formula; symmetry; case; method; remark; V/N [Å3/atom]; experiment
HfAu5Zn4; P4/mmm; +1% biaxial strain in the (001) plane; MACE-MPA-0 (machine-learned potential); -; 16.9; -
GdCdAsO; P4/nmm; (001) plane strained biaxially by -0.8%; GGA-PBEsol; -; 18.5; -
Mg2LaInSi; I4mm; -; GGA-PBEsol; -; 23.3; -
C2H3P; Cmc21; -; PET-OMat-S+D3(BJ) (machine-learned potential); doubtful: it relaxed to a cell whose proportions differ from the given one's by over 8%; 13.0; -
Zr2TiMoN4; P2/m; (100) plane strained biaxially by -1.5%; PET-MAD-S 1.6 (machine-learned potential); -; 10.8; -
antifluorite K2ReCl6; Fm-3m; +3% uniaxial strain along [001]; HSE; not the ground state; 28.1; unstrained K2ReCl6 (Fm-3m): volume 26.64 Å³/atom (diffraction)
carbon dioxide; Pbcn; (100) plane strained biaxially by -1.5%; HSE06+D3; -; 15.2; unstrained CO2 (Pa-3): volume 14.82 Å³/atom (150 K, diffraction)
MgBe3Ge4P8; C2; -2.25% biaxial strain in the (001) plane; GGA-PBEsol; -; 17.8; -
TaIrGe; P-42m; -; GGA-PBEsol; -; 18.0; -
CoNb6; I4/mmm; under uniaxial strain of +0.75% in the [001] direction; PET-MAD-S 1.6 (machine-learned potential); -; 17.0; -
CoPt2Ni9; P4/mmm; under uniaxial strain of -0.8% in the [100] direction; r²SCAN; -; 11.5; -
Ba2ZnSO6; R-3m; -; HSE; -; 12.4; -
Ga5Al2Sb7; I-4m2; -; PET-MAD-S 1.6+D3(BJ) (machine-learned potential); -; 28.6; -
MoCo3Si4; R3; -; PET-OMat-S (machine-learned potential); -; 12.1; -
Ti2HfZrRh12; I4/mmm; -; r²SCAN; -; 14.6; -
Ti3NbSi2; Cmcm; -; BEEF-vdW; -; 15.7; -
Pb2Se3; R-3c; -0.5% biaxial strain in the (0001) plane; r2SCAN+rVV10; -; 30.3; -
CoNiV2Sb4; P-3m1; (0001) plane strained biaxially by -0.75%; PET-OMAD-S (machine-learned potential); -; 17.6; -
Y2Cu2Ge; Cmmm; -; r²SCAN; -; 19.6; -
Mo2NiPt; Pmm2; at 4 gigapascals; GGA-PBEsol; -; 13.7; -
TiCu2Al; P63/mmc; -1.5% biaxial strain in the (0001) plane; r2SCAN-L; -; 13.7; unstrained TiCu2Al (Fm-3m): volume 13.66 Å³/atom (diffraction)
Y2OS2; P21/c; -; HSE; -; 19.1; volume 19.20 Å³/atom (293 K, diffraction)
Nb5Si3; I4/mcm; -3.6% biaxial strain in the (110) plane; r²SCAN; -; 15.3; unstrained Nb5Si3 (I4/mcm): volume 15.91 Å³/atom (diffraction)
ScAg5As; P4/mmm; -; r²SCAN; -; 19.3; -
HgGa4P4Te; R3m; -; HSE; -; 22.7; -
Ti3GeN2; P63/mmc; (11-20) plane strained biaxially by -2.25%; MACE-MPA-0 (machine-learned potential); -; 11.4; -
HfZr2C2; Immm; -; r²SCAN; -; 15.4; -
Hf5Se4; I4/m; -; r²SCAN; -; 21.1; -
Ta2VSiC4; P3m1; -; HSE; -; 12.3; -
C4H10N2O4; P212121; -0.5% biaxial strain in the (001) plane; rVV10; -; 7.9; unstrained C4H10N2O4 (P212121): volume 8.11 Å³/atom (diffraction)
C2N2O6S2; C2/c; at 1.5 gigapascals; PET-OMat-S+D3(BJ) (machine-learned potential); -; 12.2; -
K2NiF4-type calcium orthosilicate; I4/mmm; at 16 gigapascals; DFT-LDA; -; 9.5; Ca2SiO4 (P21/c) at ambient pressure: volume 12.37 Å³/atom (diffraction)